Calculated properties

[DFT (PBE)] LaCuOSe (lanthanum copper oxyselenide) (No. 129), +2% isotropic strain within the (001) plane: volume = 18.7 Å³/atom; vs experiment: unstrained LaCuOSe (P4/nmm): volume = 18.19 Å³/atom (diffraction)
[DFT (PBEsol)] AgInCuSn (Pm): volume = 19.5 Å³/atom
[PET-OMat-S (machine-learned potential)] Ag5CuSn2 (No. 6), ε_[010] = -1%, uniaxial: volume = 18.7 Å³/atom
[DFT (PBEsol)] ordered Mg0.5Cd0.5 (No. 227): volume = 20.8 Å³/atom; vs experiment: Mg0.5Cd0.5 (Pmma): volume = 21.31 Å³/atom (diffraction)
[DFT (PBEsol)] CuHf (No. 187): volume = 17.0 Å³/atom
[DFT (PBE)] MgZnSSe (R3m): volume = 23.4 Å³/atom
[MACE-MPA-0 (machine-learned potential)] cubic zinc selenide, -3% isotropic strain within the (001) plane: volume = 23.1 Å³/atom; vs experiment: unstrained ZnSe (F-43m): volume = 22.55 Å³/atom (diffraction)
[rev-vdW-DF2] SnWO5 (Pmma), -1.6% biaxial strain in the (001) plane: volume = 14.9 Å³/atom